Formula, Space group, Case, Functional, Remark, Result, lab value
AgInSe2 (silver indium selenide), P3m1, -, PET-OMat-S (machine-learned potential), -, elastic constant C44 10.57 GPa; Poisson's ratio (Hill average) 0.371; longitudinal speed of sound in a polycrystal 3.254 km/s; transverse speed of sound in a polycrystal 1.474 km/s; elastic Debye temperature 160.6 K, "AgInSe2 (I-42d): transverse speed of sound 1.51 km/s (by ultrasonic resonance interference, on a polycrystal); AgInSe2 (chalcopyrite, I-42d): Debye temperature 138 K (single crystal); AgInSe2 (tetragonal chalcopyrite, I-42d): longitudinal speed of sound 3.296 km/s (ceramic, ultrasonic resonance interference)"
Zr8Bi, I4/mmm, "neutral vacancy on the Zr sublattice (next to 1 Bi and 11 Zr), supercell size: 27 atoms", HSE06, -, density of states within about 0.4 eV of the Fermi level 0.890 states/eV per atom, -
Ca2MnSnSe4, P2/m, "neutral vacancy on the Mn sublattice, supercell size: 32 atoms", PBEsol+SOC, "doubtful: the moment doesn't fit the electron count, so bands are partly filled on this k-mesh", "net spin moment of the cell 13.31 μB; largest spin moment on one atom 4.312 μB; largest orbital moment on one atom, in size 0.022 μB", -
SrAuP, P-6m2, -, vdW-DF2, doubtful: it includes the strain energy of another functional's geometry, formation energy -0.89 eV per atom, -
Sc2CF2, R-3m, "sheet, layer count 3", vdW-DF2, -, electron affinity 4.23 eV, -
TaSn2, I4/mcm, "(101) surface, 8.6 Å film", rVV10, -, work function 4.47 eV, -
BiPO4 (bismuth phosphate), Cmcm, "(100) surface, 3.5 Å slab", PBEsol+D3(BJ), -, electron affinity 4.05 eV, -
AgGa2AsS2, F222, -, PBEsol, -, bulk modulus 70 GPa, -
RbScIn2Cl6, R3, "neutral In vacancy (site 1 of 2), 30-atom cell", RS-DDH, -, calculated widest gap near the Fermi level 2.216 eV; calculated gap between filled and empty levels 2.193 eV; net spin moment of the cell 1 μB; largest spin moment on one atom 0.396 μB, -
WTiMo2S8, P3m1, "Nb substituting for Mo (site 1 of 2), substitution level 1/6", rVV10, -, density of states within about 0.4 eV of the Fermi level 0.253 states/eV per atom, -
MgSnAt4, -, "neutral vacancy on the Sn sublattice in a sheet, 36-atom supercell, referenced to the pure elements", r2SCAN, -, formation energy 1.75 eV, -
MgNi2O5, C2221, "neutral Mg interstitial, 32-atom cell, from the pure elements", r2SCAN, -, formation energy -4.06 eV, -